* (110)-oriented Hf3OZn surface (Cmcm, orthorhombic), 6.4 Å thick: vdW-DF3-opt1 calculated E_gap 0.00 eV
* (001)-oriented orthorhombic B2CU surface, 4.1 Å thick: r2SCAN+D4 density of states N(E) averaged over approximately EF ± 0.2 eV 1.062 states/eV per atom
* carborundum (SiC) (Amm2, orthorhombic): Tersoff (force field) (remark: doubtful: it relaxed to a cell whose proportions differ from the given one's by over 8%) mean atomic volume 10.4 Å³/atom; vs measured: SiC (R3m): volume 10.33 Å³/atom (diffraction)
* Sc3Rh4Ga (R-3m), Al substituting for Ga, 1 in 4: HSE06 hybrid DFT substitution energy E_sub -0.46 eV
* TiRh3, (111) film, about 13 Å thick, with Ir for the outermost Rh: rVV10 work function Φ 5.24 eV
* 4H-Ag (P63/mmc), Sn substituting for Ag (site 1 of 2), 1 in 36: r2SCAN+SOC (remark: doubtful) substitution energy E_sub -0.19 eV
* GeSi5Sn4 (C2, monoclinic), Pb_Si (site 5 of 5), substitution level 1/15: optB88-vdW (remark: doubtful: it includes the strain energy of another functional's geometry) substitution energy E_sub 0.37 eV
* Hf5Al11 (P4mm), Zn substituting for Al (site 2 of 7), 1 in 22: HSE06 hybrid DFT density of states N(E) averaged over approximately EF ± 0.4 eV 0.286 states/eV per atom
* 4M-yttrium selenide fluoride, I_Se (site 4 of 4), substitution level 1/16: r2SCAN meta-GGA substitution energy E_sub 2.00 eV
* Mg5Pt20Sn2Zn13 (I4, tetragonal), dopants on nearby sites: DFT (PBEsol) (remark: doubtful) pair interaction energy (negative = attractive) 0.273 eV
* Sc2InN3 (C2/c), (010) surface, 9.6 Å film: r2SCAN+rVV10 electron affinity (EA) 3.63 eV
* Pt9AlSn2 (P4/mmm), neutral Al-on-Sn antisite, 24-atom cell, from the pure elements: OFR2 (remark: doubtful: it includes the strain energy of another functional's geometry) defect formation enthalpy ΔHf -0.98 eV
* (010)-oriented Co2LaY surface (Amm2, orthorhombic), 6.0 Å thick: r2SCAN meta-GGA ⟨dNN⟩ 2.421 angstrom, z_max − z_min of the slab's atomic positions 4.765 angstrom, shortest interatomic distance 2.181 angstrom
* LaCoNiAs2 (I-4m2): SevenNet-0 (machine-learned potential) enthalpy of formation -0.80 eV per atom
* (110)-oriented thortveitite-type dicalcium diarsenate surface, 16.6 Å thick: HSE06 hybrid DFT (remark: doubtful: the cells may differ in a second way, such as a distortion that only some of them made, so their differences needn't come from the stated change) electron affinity (EA) 2.12 eV
* Ag12Al3In (P4/mmm, tetragonal), neutral Vac_Ag (site 1 of 5), supercell of 32 atoms: HSE06 hybrid DFT density of states N(E) averaged over approximately EF ± 0.4 eV 0.280 states/eV per atom